Simulation summary

SevenNet-0 (machine-learned potential) gives ordered Mg0.5Cd0.5Se in P-4m2 a Voigt–Reuss–Hill shear modulus of 15.87 GPa, an aggregate Young's modulus Y (VRH) of 42.57 GPa, a C11 of 71.55 GPa, a C12 of 26.68 GPa, a C13 of 38.18 GPa and a C33 of 54.20 GPa.

DFT-PBEsol predicts that PdCo in Pmma ((001)-plane biaxial strain: +3%) has a magnetic moment of 1.12 Bohr magnetons per atom. As measured, unstrained PdCo (alloy, Fm-3m) has a saturation moment per atom of 1.165 μB (magnetic induction).

rev-vdW-DF2 gives SnH3Cl in Cmc2_1 (at p = 1 GPa) a hole conductivity effective mass (directional harmonic mean) of 1.324 m₀.

DFT-r2SCAN gives RbNa2Bi in Pmmn a Voigt–Reuss–Hill shear modulus of 7.00 GPa, an aggregate Young's modulus Y (VRH) of 17.55 GPa, a total-energy difference E − E_Fm-3m of 0.92 meV atom⁻¹, a Poisson's ratio (Voigt–Reuss–Hill average) of 0.254 and an isotropic aggregate V_P of 2.402 km/s.

DFT-r2SCAN gives CrN in P6_3/mmc (uniaxial [1-100] strain of -2%) a calculated electronic band gap of 0.00 eV.

DFT-HSE06 gives Ag2GeSiTe4 in Fmm2 (uniaxial [001] strain of +1%) a maximum first-shell bond length around tellurium of 2.928 Å.

DFT-HSE06 gives In2CuKSe4 in I-42m a calculated electronic band gap of 0.78 eV.

r²SCAN+rVV10 gives SnAgFrCl2F4 in C2 ((001)-plane biaxial strain: -0.8%) a volume of 24.7 Å^3/atom.

DFT-HSE06 predicts that Sn3U in P4/mmm ((110)-plane biaxial strain: +4.5%) has a magnetic moment of 0.00 Bohr magnetons per atom.

DFT-HSE06 predicts that Zr2N2Te in Immm ((001)-plane biaxial strain: +1%) has a maximum first-shell bond length around tellurium of 2.991 Å and a strain perpendicular to the (001) plane of -0.778 %.

DFT-r2SCAN predicts that W2Al2O7 in C2/m (at p = 2.5 GPa) has an a-axis length of 6.951 Å, a b of 7.060 Å, a lattice parameter c of 5.011 Å, a ρ_calc of 7.400 g/cm3, a mean nearest-neighbour distance of 1.787 Å and a smallest first-neighbour distance of aluminum of 1.732 Å.

DD-r²SCANH gives ZnSiO3 in Ibam (remark: doubtful: a label or description may not fit the structure that was computed) a calculated electronic band gap of 7.77 eV.

DFT-PBEsol gives CsKTeSe in P3m1 (on the lattice of CsRbTeSe) (remark: doubtful) a hole conductivity effective mass (directional harmonic mean) of 1.347 m₀.

DFT-r2SCAN gives Ni2TaIn in P4/mmm an enthalpy of formation of -0.18 eV atom⁻¹.

PET-OMat-S (machine-learned potential) gives PdNiCo2 in P2_1/m an enthalpy of formation of 0.06 eV atom⁻¹.

DFT-r2SCAN predicts that Ru7Co in Fm-3m has a density of states within about 0.2 eV of the Fermi energy of 1.019 states/eV per atom.